Simulation summary

Crystal & Space group & expt. & Functional & Result \\
\hline
hexagonal Ti3Rh2In3 & P-62m, hexagonal & - & r2SCAN & free-carrier plasma frequency 2.5 eV; Fermi velocity vF (rms) 0.33 ×10⁶ m/s; electron–phonon coupling-weighted log-average phonon energy ħω_log 18 meV; λ-weighted rms phonon frequency √⟨ω²⟩ 20 meV; λ⟨ω²⟩ 110 meV²; median phonon energy weighted by α²F(ω)/ω 20 meV \\
tetragonal Nb3P & P42/n, tetragonal & - & PBEsol & plasma energy ħω_p along a 2.1 eV; ħω_p,c 1.9 eV \\
tetragonal CaNiGe & P4/nmm, tetragonal & - & r2SCAN & free-carrier plasma frequency 4.2 eV; Fermi velocity vF (rms) 0.43 ×10⁶ m/s; electron–phonon coupling-weighted log-average phonon energy ħω_log 13 meV; λ-weighted rms phonon frequency √⟨ω²⟩ 16 meV; λ⟨ω²⟩ 120 meV²; median phonon energy weighted by α²F(ω)/ω 11 meV \\
orthorhombic HfGe2 & Cmcm, orthorhombic & - & r2SCAN & plasma energy ħω_p along a 4.4 eV; plasma frequency along the b axis 2.5 eV; ħω_p,c 4.5 eV \\
hexagonal ordered Sc1.5In0.5N & P63/mmc, hexagonal & - & r2SCAN & plasma energy ħω_p along a 5.0 eV; ħω_p,c 1.2 eV \\
Zr3ZnO & Cmcm & - & r2SCAN & free-carrier plasma frequency 3.5 eV; Fermi velocity vF (rms) 0.36 ×10⁶ m/s; electron–phonon coupling-weighted log-average phonon energy ħω_log 17 meV; λ-weighted rms phonon frequency √⟨ω²⟩ 21 meV; λ⟨ω²⟩ 230 meV²; median phonon energy weighted by α²F(ω)/ω 18 meV \\
hexagonal BaPtSb & P-6m2, hexagonal & - & PBEsol + spin-orbit coupling & plasma energy ħω_p along a 5.0 eV; ħω_p,c 1.7 eV \\
SrIrP & P213 & - & r2SCAN & free-carrier plasma frequency 2.6 eV; Fermi velocity vF (rms) 0.51 ×10⁶ m/s; N(EF) for both spins 0.21 per eV per atom; λe-ph 0.25; transport electron-phonon coupling constant 0.24; phonon energy at 50% of the integrated transport EPC strength λtr 16 meV \\
Ti2Ag & I4/mmm & - & r2SCAN & plasma energy ħω_p along a 3.7 eV; ħω_p,c 4.5 eV \\
monoclinic Ti4C3 & C2/m, monoclinic & - & r2SCAN & free-carrier plasma frequency 3.2 eV; Fermi velocity vF (rms) 0.36 ×10⁶ m/s; N(EF) for both spins 0.36 per eV per atom; λe-ph 0.34; transport electron-phonon coupling constant 0.34; phonon energy at 50% of the integrated transport EPC strength λtr 38 meV \\
orthorhombic Ca2NiPt2 & Immm, orthorhombic & - & PBEsol + spin-orbit coupling & free-carrier plasma frequency 3.0 eV; Fermi velocity vF (rms) 0.43 ×10⁶ m/s; electron–phonon coupling-weighted log-average phonon energy ħω_log 13 meV; λ-weighted rms phonon frequency √⟨ω²⟩ 17 meV; λ⟨ω²⟩ 33 meV²; median phonon energy weighted by α²F(ω)/ω 12 meV \\
orthorhombic SmCoC2 & Amm2, orthorhombic & - & r2SCAN & free-carrier plasma frequency 2.1 eV; Fermi velocity vF (rms) 0.26 ×10⁶ m/s; N(EF) for both spins 0.32 per eV per atom; λe-ph 0.25; transport electron-phonon coupling constant 0.27; phonon energy at 50% of the integrated transport EPC strength λtr 28 meV \\
CsCl-type CaHg & Pm-3m, cubic & - & r2SCAN & free-carrier plasma frequency 6.7 eV; Fermi velocity vF (rms) 0.92 ×10⁶ m/s; electron–phonon coupling-weighted log-average phonon energy ħω_log 7.5 meV; λ-weighted rms phonon frequency √⟨ω²⟩ 11 meV; λ⟨ω²⟩ 45 meV²; median phonon energy weighted by α²F(ω)/ω 6.1 meV \\
tetragonal SrMgIr2Si & P4/nmm, tetragonal & - & r2SCAN & plasma energy ħω_p along a 2.6 eV; ħω_p,c 4.8 eV \\
body-centered cubic V & - & plasma energy 5.16 eV (Drude fit by eye to infrared optical constants), electron–phonon coupling constant 0.6 (bcc) & r2SCAN & free-carrier plasma frequency 8.2 eV; Fermi velocity vF (rms) 0.46 ×10⁶ m/s; N(EF) for both spins 1.65 per eV per atom; λe-ph 1.75; transport electron-phonon coupling constant 1.65; phonon energy at 50% of the integrated transport EPC strength λtr 20 meV \\
hexagonal Hf4Al3 & P6/mmm, hexagonal & - & PBEsol + spin-orbit coupling & free-carrier plasma frequency 3.5 eV; Fermi velocity vF (rms) 0.48 ×10⁶ m/s; N(EF) for both spins 0.38 per eV per atom; λe-ph 0.23; transport electron-phonon coupling constant 0.25; phonon energy at 50% of the integrated transport EPC strength λtr 14 meV \\
cubic Laves phase LaPt2 & - & - & r2SCAN & free-carrier plasma frequency 3.1 eV; Fermi velocity vF (rms) 0.50 ×10⁶ m/s; electron–phonon coupling-weighted log-average phonon energy ħω_log 9.3 meV; λ-weighted rms phonon frequency √⟨ω²⟩ 11 meV; λ⟨ω²⟩ 26 meV²; median phonon energy weighted by α²F(ω)/ω 8.7 meV \\
rhombohedral Y2VIr3 & R-3m, rhombohedral & - & r2SCAN & free-carrier plasma frequency 4.6 eV; Fermi velocity vF (rms) 0.51 ×10⁶ m/s; N(EF) for both spins 0.56 per eV per atom; λe-ph 0.32; transport electron-phonon coupling constant 0.32; phonon energy at 50% of the integrated transport EPC strength λtr 17 meV \\
rhombohedral Zr8C5N3 & R-3m, rhombohedral & - & r2SCAN & plasma energy ħω_p along a 5.7 eV; ħω_p,c 5.6 eV \\
tetragonal LaMnSi & P4/nmm, tetragonal & - & PBEsol & Drude plasma frequency for carriers of each spin separately 1.1 eV; density of states at the Fermi level per spin 0.31 per eV per atom; spin-resolved e–ph coupling parameter, either spin 0.52; electron–phonon transport coupling constant λtr for carriers of either spin 0.52 \\
U3TiGe5 & P63/mcm & - & PBEsol & ωp for majority-spin electrons 1.1 eV; majority-spin density of states at the Fermi level 0.94 per eV per atom; λ (majority spin) 0.20; electron–phonon transport coupling constant λtr for majority-spin carriers 0.20; ωp for minority-spin electrons 1.3 eV; density of states at the Fermi energy in the minority spin channel 0.66 per eV per atom \\
TaNi2 & I4/mmm & - & r2SCAN & free-carrier plasma frequency 4.3 eV; Fermi velocity vF (rms) 0.48 ×10⁶ m/s; electron–phonon coupling-weighted log-average phonon energy ħω_log 15 meV; λ-weighted rms phonon frequency √⟨ω²⟩ 18 meV; λ⟨ω²⟩ 110 meV²; median phonon energy weighted by α²F(ω)/ω 18 meV \\
cubic Ni2ZrSn & Fm-3m, cubic & - & r2SCAN & free-carrier plasma frequency 4.0 eV; Fermi velocity vF (rms) 0.44 ×10⁶ m/s; electron–phonon coupling-weighted log-average phonon energy ħω_log 8.3 meV; λ-weighted rms phonon frequency √⟨ω²⟩ 11 meV; λ⟨ω²⟩ 87 meV²; median phonon energy weighted by α²F(ω)/ω 7.8 meV \\
orthorhombic Sc3GeS2 & Immm, orthorhombic & - & r2SCAN & plasma energy ħω_p along a 4.0 eV; plasma frequency along the b axis 4.4 eV; ħω_p,c 4.0 eV \\